MgCu2-type SrAl2 (Fd-3m): calculated and measured properties

Lattice constant a
- calculated, PBEsol: 8.201 Å
- calculated, PBE: 8.289 Å
- calculated, r2SCAN: 8.265 Å
- expt.: 8.325 Å